Q: What does HSE give for orthorhombic Pb₂ZrTiO₆ (space group Pmm2, no. 25) ((010) biaxial strain, ε = +2.4%)?
A: The calculated direct band gap is 3.764 eV.

Task: estimate the DFT-LDA result for monoclinic HfPtS₄ (space group P2/m, no. 10) (remark: doubtful: it includes the strain energy of another functional's geometry).
Answer: heat of formation -1.03 eV/atom

Q: What does LDA (VWN) give for rhombohedral HfNb₂CrC₄ (space group R3m, no. 160)?
A: The net magnetic moment μ is 0.20 μB/atom.

Q: What does GGA-PBEsol give for monoclinic Ga₃AlSbPAs₂ (space group Pm, no. 6) (biaxially strained by +1.5% in the (001) plane, cell otherwise fixed)?
A: The strain energy is 5.022 meV per atom and the half-trace of the in-plane stress tensor (compression negative) is 2.343 GPa.

Task: estimate the GGA-PBEsol result for rhombohedral Mg₂SnSiO₆ (space group R3, no. 146) (under uniaxial strain of +3% in the [0001] direction, other dimensions fixed).
Answer: CBM effective mass 0.36 mₑ

Q: What does GGA-PBE give for Au2Si (space group Fd-3m)?
A: The theoretical density is 12.00 g/cm³, the average nearest-neighbor distance ⟨d_NN⟩ is 2.901 angstrom, the unit-cell edge length a is 7.760 angstrom and the average nearest-neighbor distance at the 16-coordinate Si site is 3.253 angstrom.

Task: estimate the r²SCAN result for orthorhombic HfZrTi₂N₄ (space group Cmmm, no. 65) ((001) biaxial strain, ε = +1.5%).
Answer: average volume per atom 11.0 Å³/atom

Task: estimate the PW91 result for rhombohedral PbSiGe₂ (space group R3m, no. 160) (-1% uniaxial strain parallel to [1-100]).
Answer: average volume per atom 27.8 Å³/atom

Task: estimate the GGA-PBEsol result for tetragonal TiMoIr₃Co₃ (space group P-4m2, no. 115) ((001) biaxial strain, ε = +1%).
Answer: unit-cell edge length a 3.749 angstrom, c 7.337 angstrom, theoretical density 14.45 g/cm³, average nearest-neighbor distance ⟨d_NN⟩ 2.598 angstrom, shortest Ir–neighbor distance in the first coordination shell 2.583 angstrom and maximum first-shell bond length around iridium 2.663 angstrom

Task: estimate the r²SCAN result for tetragonal Sn₄C₃Ge (space group P-4m2, no. 115).
Answer: near-Fermi-level density of states (DOS, window half-width ≈ 0.2 eV) 0.086 states/eV per atom

Task: estimate the GGA-PBE result for monoclinic MnBiTe₃ (space group C2/m, no. 12) (remark: doubtful).
Answer: near-Fermi-level density of states (DOS, window half-width ≈ 0.2 eV) 0.230 states/eV per atom

Q: What does r²SCAN give for trigonal NbMo₂ (space group P-3m1, no. 164) (biaxially strained by +3.6% in the (0001) plane, cell otherwise fixed)?
A: The average nearest-neighbor distance ⟨d_NN⟩ is 2.790 angstrom, the shortest Mo–neighbor distance in the first coordination shell is 2.790 angstrom and the maximum first-shell bond length around molybdenum is 2.858 angstrom.

Q: What does DFT-LDA give for tetragonal Sr₂HfTiO₆ (space group P4/mmm, no. 123) (pressurized to 4 GPa)?
A: The CBM effective mass is 0.57 mₑ.

Q: What does GGA-PBE give for orthorhombic NiS₃ (space group Pmmm, no. 47) (remark: without LO-TO splitting)?
A: The highest-frequency Γ mode without LO–TO splitting is 388 1/cm.

Task: estimate the GGA-PBEsol result for rhombohedral Li₄CaCdGe₂ (space group R-3m, no. 166) (remark: doubtful: it includes the strain energy of another functional's geometry).
Answer: heat of formation -0.33 eV/atom

Q: What does DFT-LDA give for trigonal ScGa₂AlN₄ (space group P3m1, no. 156) ((0001) biaxial strain, ε = +1.2%)?
A: The calculated direct band gap is 2.363 eV.

Q: What does GGA-PBE give for C15 NbCo2 (space group Fd-3m) (+2% biaxial strain in the (001) plane, other dimensions held)?
A: The calculated electronic band gap is 0.00 eV.
Measurements on unstrained NbCo2 (MgCu2 type, Fd-3m) find a band gap of 0 eV (a metal, no gap).

Task: estimate the GGA-PBE result for monoclinic RuNi (space group P2/m, no. 10).
Answer: theoretical density 10.68 g/cm³, average nearest-neighbor distance ⟨d_NN⟩ 2.544 angstrom, unit-cell edge length a 4.455 angstrom, unit-cell edge length b 2.613 angstrom, c 6.402 angstrom and angle between the a and c axes of the conventional cell 90.07 °

Q: What does DFT-LDA give for cubic MgTiAgTl (space group F-43m, no. 216)?
A: The calculated electronic band gap is 0.00 eV.

Q: What does HSE give for rhombohedral ScInO₃ (space group R3c, no. 161)?
A: The calculated electronic band gap is 4.42 eV.

Task: estimate the GGA-PBE result for rutile TiO₂ (space group P4₂/mnm, no. 136) ((001) biaxial strain, ε = -0.75%) (remark: without LO-TO splitting).
Answer: highest-frequency Γ mode without LO–TO splitting 793 1/cm
In the lab, unstrained TiO2 (rutile, P42/mnm) shows a highest zone-centre phonon of 826 cm⁻¹ (Raman).

Task: estimate the HSE06@PBE result for orthorhombic Na₂Si₂O₅ (space group Ccc2, no. 37).
Answer: calculated direct band gap 6.386 eV

Q: What does optB88-vdW give for hcp Al (space group P6₃/mmc, no. 194)?
A: The near-Fermi-level density of states (DOS, window half-width ≈ 0.2 eV) is 0.410 states/eV per atom, the mean magnitude of the group velocity on the Fermi surface is 15.57 10⁵ m/s, the Hill shear modulus is 8.81 GPa, the aggregate Young's modulus Y (VRH) is 25.26 GPa, the elastic tensor component C11 is 89.32 GPa and the elastic tensor component C12 is 53.75 GPa.
In experiments on Al (Fm-3m), the shear modulus is 25 GPa. In experiments on Al (fcc, Fm-3m), the Young's modulus is 70 GPa.

Q: What does GGA-PBEsol give for Pb3HfTi2O9 (space group Cmmm) (at 2 GPa)?
A: The average volume per atom is 12.6 Å³/atom.